Calculated properties

Formula  Symmetry  System  Theory  Remark  Volume [A^3/atom]  experimental value
tetragonal Ni3Pt2Mo3Mn2  P4/mmm  -1% (110) biaxial strain  MACE-MPA-0 (machine-learned potential)  -  13.7  -
trigonal In3N2Sb  P31m  +2% uniaxial strain parallel to [0001]  r²SCAN  -  21.1  -
ZrRhPdCo  Pmmm  -  GGA-PBEsol  -  14.5  -
monoclinic Lu2SSe2  C2/m  ordered C2/m structure  GGA-PBEsol  doubtful: it relaxed to a cell whose proportions differ from the given one's by over 8%  25.7  -
tetragonal AgScGe2  P4/nmm  -  BEEF-vdW  -  18.7  -
rhombohedral Tl2Ni3Se2  R-3m  -  r2SCAN+rVV10  -  18.0  -
monoclinic Zn2Ag3CuSr4  Cm  +2% (001) biaxial strain  GGA-PBEsol  -  26.3  -
trigonal NiCo4Ru  P3m1  -  GGA-PBEsol  -  11.0  -
orthorhombic LuLaMgO4  Aem2  -  GGA-PBEsol  -  12.7  -
SO2Cl2  Fdd2  -  SevenNet-l3i5+D3(BJ) (machine-learned potential)  -  21.3  -
rhombohedral Ga2Zn3Se6  R3  -1% (10-10) biaxial strain  GGA-PBEsol  -  23.1  -
wurtzite indium(III) antimonide  -  -1.2% uniaxial strain parallel to [0001]  HSE12s  -  34.6  unstrained InSb (F-43m): volume = 33.85 Å³/atom (diffraction)
orthorhombic MnMoTa  Imma  -  GGA-PBEsol  -  14.8  -
monoclinic TaAsP  P2/c  -0.8% uniaxial strain parallel to [010]  GGA-PBEsol  -  16.6  -
tetragonal TaZrSi  I4/mmm  -  GAM  -  17.5  -
rhombohedral InMn3Zr2  R-3m  external pressure of 5 GPa  PET-OMat-S (machine-learned potential)  -  15.7  -
hexagonal TaKSe2  P63/mmc  -  optB88-vdW  -  22.8  -
layered perovskite strontium pyroniobate  Cmc21  -1.6% uniaxial strain parallel to [001]  GGA-PBEsol  -  13.6  unstrained Sr2Nb2O7 (Cmc21): volume = 13.58 Å³/atom (diffraction)
pyrite-type PbO2  Pa-3  -  SevenNet-0 (machine-learned potential)  -  13.6  PbO2 (P42/mnm): volume = 13.87 Å³/atom (diffraction)
orthorhombic Hf3GeN  Cmcm  -  PET-MAD-S 1.6 (machine-learned potential)  -  16.1  -
tetragonal V2ZnO4  I41/amd  +1% (001) biaxial strain  SevenNet-l3i5 (machine-learned potential)  -  11.2  unstrained V2ZnO4 (Fd-3m): volume = 10.62 Å³/atom (diffraction)
rhombohedral Ni2CoRuSi8  R-3m  external pressure of 12 GPa  GGA-PBEsol  -  12.5  -
tetragonal Mg4La3Sr  P4/mmm  -  mBEEF  -  32.1  -
tetragonal ZrCuP2  P4/nmm  -  mBEEF  -  14.9  -